Calculated properties

According to r2SCAN+rVV10, Rb₂Na₂Sn₂Sb₂BrCl [R3m, no. 160] (temperature: 300) has a lattice thermal conductivity along c at 300 K by the Boltzmann equation in r2SCAN of 0.57 W/(m K). At the DFT-r2SCAN level, wakefieldite (YVO₄) (temperature: 300) shows a lattice thermal conductivity along c at 300 K by the Boltzmann equation in r2SCAN of 10.97 W/(m K) and a ratio of the lattice thermal conductivity to the linear expansion at 300 K in r2SCAN of 2.52 MW/m. Experimentally, it has a thermal conductivity of 9.5 W/(m K) (single crystal, along c, undoped, approximate literature average). At the DFT-r2SCAN level, BeAl₂SiN₄ [I4̄, no. 82] (temperature: 300, grain: 20) shows a lattice thermal conductivity along c at 300 K by the Boltzmann equation in r2SCAN of 123.21 W/(m K). According to r2SCAN+rVV10, CsLa₂Ag₃Te₅ [Cmcm, no. 63] (temperature: 300) has a lattice thermal conductivity along c at 300 K by the Boltzmann equation in r2SCAN of 0.68 W/(m K). According to DFT-r2SCAN, Al₃VO₇ [R3m, no. 160] (temperature: 300) has a lattice thermal conductivity along c at 300 K by the Boltzmann equation in r2SCAN of 7.31 W/(m K). At the DFT-r2SCAN level, Zn₃BeSe₄ [R3m, no. 160] (temperature: 300) shows a lattice thermal conductivity along c at 300 K by the Boltzmann equation in r2SCAN of 13.80 W/(m K) and a rise in the lattice thermal conductivity in r2SCAN at 300 K with one isotope of each element of 5.0 %. According to r2SCAN+rVV10, BaBe₂As₂ [I4/mmm, no. 139] (temperature: 300) has a lattice thermal conductivity along c at 300 K by the Boltzmann equation in r2SCAN of 3.94 W/(m K). At the r2SCAN+rVV10 level, Cs2BeSnTe4 [Fddd] (temperature: 300) shows a lattice thermal conductivity along c at 300 K by the Boltzmann equation in r2SCAN of 0.22 W/(m K). According to DFT-r2SCAN, AlTaO₄ [I4₁md, no. 109] (temperature: 300) has a lattice thermal conductivity along c at 300 K by the Boltzmann equation in r2SCAN of 10.58 W/(m K). Experimentally, AlTaO4 (C2/m) has a thermal conductivity of 3.9 W/(m K) (polycrystal, 94.5% dense, 298 K, laser flash with DSC heat capacity). According to DFT-r2SCAN, Be₂SiON₂ [I4̄m2, no. 119] (temperature: 300, grain: 20) has a lattice thermal conductivity along c at 300 K by the Boltzmann equation in r2SCAN of 107.96 W/(m K). According to DFT-r2SCAN, Cs₅GeSb₂As [Pnma, no. 62] (temperature: 300) has a lattice thermal conductivity along c at 300 K by the Boltzmann equation in r2SCAN of 0.21 W/(m K). At the r2SCAN+rVV10 level, Rb₂HgZn₂GeTe₆ [C2/c, no. 15] (temperature: 300) shows a lattice thermal conductivity along c at 300 K by the Boltzmann equation in r2SCAN of 0.22 W/(m K). At the DFT-r2SCAN level, BaNiO₃ [P6₃cm, no. 185] (temperature: 300) shows a lattice thermal conductivity along c at 300 K by the Boltzmann equation in r2SCAN of 37.37 W/(m K). According to DFT-r2SCAN, YScO₂S [P3m1, no. 156] (temperature: 300, grain: 20) has a lattice thermal conductivity along c at 300 K by the Boltzmann equation in r2SCAN of 7.05 W/(m K). At the r2SCAN+rVV10 level, RbAgCdTe₂ [Pnma, no. 62] (temperature: 300) shows a lattice thermal conductivity along c at 300 K by the Boltzmann equation in r2SCAN of 0.55 W/(m K). According to r2SCAN+D4, 3R-MoS₂ (temperature: 300) has a lattice thermal conductivity along c at 300 K by the Boltzmann equation in r2SCAN of 2.67 W/(m K). As measured, MoS2 (P63/mmc) has a thermal conductivity of 4.75 W/(m K) (along c, 295 K, time-domain thermoreflectance). According to DFT-r2SCAN, Zn2PtO4 [P4122] (temperature: 300) has a lattice thermal conductivity along c at 300 K by the Boltzmann equation in r2SCAN of 20.81 W/(m K). At the DFT-r2SCAN level, Tl₂Pb₄Mg₃Ge₄S₁₆ [I4̄2d, no. 122] (temperature: 300) shows a lattice thermal conductivity along c at 300 K by the Boltzmann equation in r2SCAN of 0.33 W/(m K). At the DFT-r2SCAN level, BaPb₃Dy₂Ta₂O₁₂ [P2₁, no. 4] (temperature: 300) shows a lattice thermal conductivity along c at 300 K by the Boltzmann equation in r2SCAN of 1.13 W/(m K). According to DFT-r2SCAN, Y₂TaReB₈ [Pmc2₁, no. 26] (temperature: 300) has a lattice thermal conductivity along c at 300 K by the Boltzmann equation in r2SCAN of 32.54 W/(m K). According to DFT-r2SCAN, ScIr(BO₃)₂ [R3̄, no. 148] (temperature: 300) has a lattice thermal conductivity along c at 300 K by the Boltzmann equation in r2SCAN of 17.12 W/(m K) and a ratio of the lattice thermal conductivity to the linear expansion at 300 K in r2SCAN of 5.81 MW/m. At the DFT-r2SCAN level, ZnBe₄Se₅ [I4̄, no. 82] (temperature: 300, grain: 20) shows a lattice thermal conductivity along c at 300 K by the Boltzmann equation in r2SCAN of 25.36 W/(m K). According to r2SCAN+rVV10, MgCdSb₄ [F222, no. 22] (temperature: 300) has a lattice thermal conductivity along c at 300 K by the Boltzmann equation in r2SCAN of 2.21 W/(m K). According to DFT-r2SCAN, GaSiP₂ON₅ [P1, no. 1] (temperature: 300) has a lattice thermal conductivity along c at 300 K by the Boltzmann equation in r2SCAN of 45.62 W/(m K). According to DFT-r2SCAN, Ga₂AlN₃ [P3m1, no. 156] (temperature: 300) has a lattice thermal conductivity along c at 300 K by the Boltzmann equation in r2SCAN of 54.18 W/(m K) and a rise in the lattice thermal conductivity in r2SCAN at 300 K with one isotope of each element of 18.1 %. At the DFT-r2SCAN level, ZnInAlAs₂Se [Cm, no. 8] (temperature: 300) shows a lattice thermal conductivity along c at 300 K by the Boltzmann equation in r2SCAN of 9.20 W/(m K). At the DFT-r2SCAN level, Zn₂SiO₄ [I4̄2d, no. 122] (temperature: 300) shows a lattice thermal conductivity along c at 300 K by the Boltzmann equation in r2SCAN of 11.06 W/(m K) and a ratio of the lattice thermal conductivity to the linear expansion at 300 K in r2SCAN of 4.63 MW/m. According to DFT-r2SCAN, CeThON₂ [P3m1, no. 156] (temperature: 300) has a lattice thermal conductivity along c at 300 K by the Boltzmann equation in r2SCAN of 4.21 W/(m K). At the r2SCAN+rVV10 level, Ga₂Te₅ [I4/m, no. 87] (temperature: 300) shows a lattice thermal conductivity along c at 300 K by the Boltzmann equation in r2SCAN of 4.23 W/(m K). According to DFT-r2SCAN, schafarzikite-type ZnSb₂O₄ (temperature: 300) has a lattice thermal conductivity along c at 300 K by the Boltzmann equation in r2SCAN of 2.76 W/(m K). According to DFT-r2SCAN, La₂GaAlO₆ [R3̄, no. 148] (temperature: 300) has a lattice thermal conductivity along c at 300 K by the Boltzmann equation in r2SCAN of 5.51 W/(m K). At the DFT-r2SCAN level, Be2ScSbO6 [R-3] (temperature: 300) shows a lattice thermal conductivity along c at 300 K by the Boltzmann equation in r2SCAN of 17.59 W/(m K) and a ratio of the lattice thermal conductivity to the linear expansion at 300 K in r2SCAN of 5.55 MW/m.